Computed values

crystal, space group, case, functional, remark, result, lab value
PtCoOSe, R3m, "(11-20) face, 4.6 Å film", PBEsol, -, D(E) averaged from about 0.2 eV below to about 0.2 eV above EF 0.999 states/eV per atom, -
HfTiO4, I41/a, -, PBEsol, -, E_f -3.32 eV per atom, "HfTiO4 (orthorhombic alpha-PbO2 type, disordered, Pbcn): formation enthalpy -2034 kJ/mol (powder, 298 K, oxide-melt solution calorimetry with tabulated oxide enthalpies)"
Cd2SeTe, P3m1, "(11-20) face, 8.9 Å film", SCAN, -, EA 4.01 eV, -
Zr3HfO8, Amm2, "neutral O vacancy (site 2 of 6), 24-atom cell", PBE, -, max. displacement of host atoms 0.090 angstrom, -
moncheite (PtTe2), -, "(10-10) face, 10.5 Å film", PBEsol, -, mean NN distance 2.640 angstrom; film thickness measured between the outermost atomic centers 9.032 angstrom; minimum nearest-neighbour distance 2.633 angstrom, -
Li2TaNbO6, R3, "tungsten-for-niobium substitution (WNb), 1 in 4", PBE, doubtful, total spin moment per cell 0.333 μ_B; maximum spin magnetic moment on a single atom 0.181 μ_B, -
Sc2PBr3, P4/mmm, "Se substituting for P, 1 in 4", PBE, -, substitution energy E_sub -1.76 eV, -
δ-MoN, P63mc, -, LDA, -, D(E) averaged from about 0.4 eV below to about 0.4 eV above EF 0.407 states/eV per atom, -
ZrTiSi2, Pmc21, "(010) surface, 5.1 Å film", PBE, -, D(E) averaged from about 0.2 eV below to about 0.2 eV above EF 1.183 states/eV per atom, -
WMo, Imma, "(010) face, 4.4 Å film", PBEsol, -, D(E) averaged from about 0.2 eV below to about 0.2 eV above EF 1.064 states/eV per atom, -
Sn2Si, Imma, "arsenic-for-tin substitution (AsSn) (next to 4 Sn), 1 in 20", PBEsol, -, D(E) averaged from about 0.4 eV below to about 0.4 eV above EF 0.153 states/eV per atom, -
MnZnTe2, P-3m1, "(10-10) face, 7.1 Å film", LDA, doubtful: it includes the strain energy of another functional's geometry, γ_surf 0.50 J m-2, -